Calculated properties

Compound & Space group & System & Theory & Remark & Result & lab value \\
\hline
In8P5As3 & Pm & +0.8% uniaxial strain along [100] & GFN1-xTB (tight binding) & - & energy difference ΔE with respect to the unstrained lattice 0.447 meV atom⁻¹; tension-positive uniaxial stress 0.714 GPa & - \\
CaMnSe2 & I41/amd & - & DFT (PBE) & - & calculated direct gap E$_{g}$,dir 1.260 eV & - \\
magnesium telluride & Fm$\bar{3}$m, #225 & 3 GPa & DFT-LDA & - & calculated energy band gap 0.2 eV & MgTe (zincblende, F-43m) at ambient pressure: band gap 3.4 eV (direct, low temperature) \\
Hf$_{3}$TiSSe$_{7}$ & - & isolated sheet, isotropic in-plane strain of +1% & DFT (PBEsol) & - & valence band maximum below the vacuum level 5.5 eV & - \\
copper monochloride & Fm$\bar{3}$m, #225 & - & GFN1-xTB (tight binding) & - & volume per atom 17 A^3/atom & CuCl (P63mc): volume 21.25 Å³/atom (diffraction) \\
CrMoN$_{2}$ & P4/mmm, #123 & - & MACE-MPA-0 (machine-learned potential) & - & lowest optical phonon frequency at Γ (imaginary shown as negative) -167.3 1/cm & - \\
Be$_{5}$CdO$_{6}$ & Cm, #8 & - & r2SCAN meta-GGA & doubtful: it includes the strain energy of another functional's geometry & formation enthalpy -2.5 eV atom⁻¹ & - \\
TiPtSi & F$\bar{4}$3m, #216 & -1% [001] uniaxial strain & B3LYP & - & calculated energy band gap 2.0 eV & - \\
InAlPAs & Pmm2 & - & DFT (PBEsol) & - & calculated direct gap E$_{g}$,dir 1.027 eV & - \\
CdZn$_{2}$SeTe$_{2}$ & Cm, #8 & (010) in-plane biaxial strain of -2.4% & vdW-DF2 & - & calculated energy band gap 0.8 eV & - \\
SnSi$_{5}$C$_{6}$ & Cm, #8 & (001) in-plane biaxial strain of +2.4% & r2SCAN meta-GGA & - & effective mass of electrons 0.42 m_0 & - \\
Ba2Sb & I4/mmm & - & revPBE+D3(BJ) & - & near-Fermi-level density of states (DOS, window half-width ≈ 0.2 eV) 0.648 states/eV per atom & - \\